DFT results

Task: estimate the DFT (r2SCAN) result for substitutional Cd on the Mg site (site 1 of 2) in Mg₃HfAu₄ (space group P4/mmm) (1 out of 12).
Answer: density of states within about 0.4 eV of the Fermi energy 0.436 states/eV per atom

Task: estimate the PBEsol+U+SOC result for a Li₃PrSb₂(101̄0) slab (space group P3̄m1) (thickness t = 3.9 Å).
Answer: density of states within about 0.2 eV of the Fermi energy 0.433 states/eV per atom, highest spin magnetic moment among all atomic sites 1.918 Bohr magnetons and maximum absolute m_orb over all atomic sites 1.802 Bohr magnetons

Task: estimate the hybrid DFT (HSE06) result for Sc substituting for Zr in Ti2ZrMoC4 (space group R3m) (1 in 4).
Answer: density of states within about 0.4 eV of the Fermi energy 0.171 states/eV per atom

Task: estimate the hybrid DFT (HSE06) result for the (010) surface of Li2ZrO3 (space group Cmmm) (14.2 Å film).
Answer: calculated Eg (direct) 5.814 eV
In experiments on bulk Li2ZrO3 (C2/c), the smallest direct gap is 5.5 eV (powder, UV-vis diffuse reflectance).

Q: What does DFT (PBEsol) give for a CoAu₅In₄(010) slab (space group Cm) (thickness t = 8.8 Å)?
A: The γ_surf is 1.0 J/m².

Q: What does DFT (r2SCAN) give for a MnFe₂Pt₈(001) slab (space group C2/m) (thickness t = 11.8 Å)?
A: The mean nearest-neighbour distance is 2.614 Å, the slab thickness between the outermost nuclei is 10.99 Å and the shortest interatomic distance is 2.512 Å.

Q: What does MGGAC give for a neutral Ta vacancy defect in Ta₄CoSi (space group I422) (supercell size: 24 atoms)?
A: The density of states within about 0.4 eV of the Fermi energy is 0.795 states/eV per atom.

Task: estimate the LDA (VWN) result for substitutional Au on the Cu site in L12 PdCu₃ (space group Pm3̄m) (with 16.7% gold).
Answer: density of states within about 0.4 eV of the Fermi energy 0.342 states/eV per atom

Task: estimate the r²SCAN+SOC result for ordered Ge₀.₁₂₅Si₀.₈₇₅ (space group P4̄m2).
Answer: calculated largest gap near EF 0.656 eV and calculated E_gap (HOMO-LUMO) 0.656 eV

Task: estimate the DFT (LDA) result for the (0001) face of cesium hexachlorocerate(IV) (space group P3̄m1) (thickness t = 18.0 Å) (remark: doubtful: it includes the strain energy of another functional's geometry).
Answer: γ_surf 0.1 J/m²

Q: What does HISS give for an Au₃CuIn(001) slab (space group P2₁/c) (thickness t = 16.6 Å) (remark: doubtful: it includes the strain energy of another functional's geometry)?
A: The γ_surf is 1.0 J/m².

Task: estimate the TASK result for SrLaZn₂Si₂ (space group P3̄m1).
Answer: density of states within about 0.2 eV of the Fermi energy 0.319 states/eV per atom

Task: estimate the DFT (r2SCAN) result for a neutral Fe vacancy defect in YFePd₆ (space group P4/mmm) (supercell size: 32 atoms).
Answer: mean radial displacement of the defect's first coordination shell (positive outward) 0.010 Å and largest atomic shift in the host crystal 0.057 Å

Task: estimate the DFT (r2SCAN) result for a neutral Cu-on-Rh antisite defect in IrRhCuSi (space group F4̄3m) (vs. pure elements, 32 atoms/cell).
Answer: E_form 0.9 eV

Q: What does r²SCAN+rVV10 give for Sr substituting for K in KFeF3 (space group Pm-3m) (1 in 8)?
A: The spin polarization near EF is -99.67 %, the net spin magnetisation per cell is 31 Bohr magnetons and the highest spin magnetic moment among all atomic sites is 3.475 Bohr magnetons.

Task: estimate the hybrid DFT (HSE06) result for potassium astatide (space group Fm3̄m).
Answer: calculated largest gap near EF 3.920 eV and calculated E_gap (HOMO-LUMO) 3.920 eV

Q: What does hybrid DFT (HSE06) give for F substituting for O (5-fold site) in Sr2CrNbO6 (space group C2/m) (1 in 18) (remark: not the ground state; doubtful: it includes the strain energy of another functional's geometry)?
A: The energy of substitution is 0.6 eV.

Q: What does TM give for the (10-10) surface of Sc2TiB6 (space group P6/mmm) (18.5 Å film)?
A: The vacuum work function is 3.6 eV.

Task: estimate the vdW-DF-cx result for Hf₂Au₂In (space group P4₂/mnm).
Answer: density of states within about 0.4 eV of the Fermi energy 0.559 states/eV per atom

Task: estimate the DFT (r2SCAN) result for Sc₂Ni₃Si (space group P6₃/mmc).
Answer: cell volume per atom 14 Å³/atom

Task: estimate the DFT (PBEsol) result for Co₃Al₄ (space group R3̄m).
Answer: E_form -0.5 eV atom⁻¹

Task: estimate the HSE06+D3 result for a nanosheet of Bi₂Sb₄SeTe₈ (space group Cm) (layer count 2).
Answer: calculated Eg (direct) 0.834 eV

Q: What does HISS give for a CsTlCu₂Cl₄(010) slab (space group I222) (thickness t = 11.9 Å)?
A: The ionization potential (IP) is 7.4 eV.

Q: What does DFT (PBEsol) give for a beta-nickel diarsenide(100) slab (thickness t = 11.8 Å)?
A: The density of states within about 0.2 eV of the Fermi energy is 0.334 states/eV per atom.

Q: What does DD-RSH-CAM give for substitutional Rh on the P site (site 1 of 5) in beryllium diphosphide (space group C2/c) (1 out of 16)?
A: The calculated largest gap near EF is 1.574 eV and the calculated E_gap (HOMO-LUMO) is 1.574 eV.

Task: estimate the DFT (PBEsol) result for NaSr2O6I (space group Fm-3m).
Answer: cell volume per atom 14 Å³/atom

Task: estimate the DFT (PBEsol) result for substitutional Ga on the Cu site in infinite-layer CaCuO₂ (1 out of 8).
Answer: density of states within about 0.4 eV of the Fermi energy 0.149 states/eV per atom

Q: What does DFT (LDA) give for Y₂Co₂Ga (space group C2/c)?
A: The density of states within about 0.4 eV of the Fermi energy is 0.899 states/eV per atom and the highest spin magnetic moment among all atomic sites is 0.002 Bohr magnetons.

Q: What does hybrid DFT (HSE06) give for Ga5PAs2Sb2 (space group I-4m2)?
A: The cell length a is 4.118 Å, the unit cell dimension c is 29.10 Å, the mass density is 5.200 g/cc, the mean nearest-neighbour distance is 2.494 Å and the shortest interatomic distance is 2.434 Å.

Task: estimate the DFT (PBEsol) result for substitutional N on the O site in LaRu₄Cu₃O₁₂ (space group Im3̄) (1 out of 24).
Answer: density of states within about 0.4 eV of the Fermi energy 0.710 states/eV per atom

Task: estimate the r²SCAN+D3(BJ) result for a neutral Cu vacancy in CaCu2Sb2O4Se2 (space group I4/mmm) (44-atom cell).
Answer: density of states within about 0.4 eV of the Fermi energy 0.363 states/eV per atom

Task: estimate the DFT (r2SCAN) result for Ba₃Ru₂ZnO₉ (space group P3̄m1).
Answer: cell length a 5.679 Å and unit cell dimension c 6.961 Å